Computed values

compound	space group	measured	functional	result
Cu2Zn2O3	Cmc2_1, no. 36	-	r2SCAN meta-GGA	mass density 6.02 g/cm^3; ΔE vs. competing phases 95 meV/atom; E_coh per atom 3.81 eV per atom
Ag3B2	P-1, no. 2	-	r2SCAN meta-GGA	V/N 13 Å³/atom
BiRuF7	P2_1/c, no. 14	-	r2SCAN+rVV10	E_f -2.2 eV per atom
L12 Co3Pd	-	-	r2SCAN meta-GGA	largest atomic magnetic moment 2.08 Bohr magnetons; magnetization 1.48 T; absolute spin polarisation at the Fermi level 62 %; energy advantage of parallel spin alignment over the best alternative arrangement 175 meV per magnetic atom
Mn3FeAl11	P1, no. 1	-	r2SCAN meta-GGA	largest atomic magnetic moment 2.39 Bohr magnetons; magnetization 0.18 T; absolute spin polarisation at the Fermi level 8 %
PbHf2O2	I4/mmm, no. 139	-	r2SCAN meta-GGA	magnetization M 0.0 Bohr magnetons per atom
MnO2	I4/m	MnO2 (P42/mnm): formation enthalpy -520 kJ/mol (298 K, Kubaschewski thermochemical tables)	r2SCANh	E_f -1.9 eV per atom
MgAl2Se4(011) surface	Pnma, no. 62	-	r2SCAN+rVV10	specific surface energy 0.7 J m-2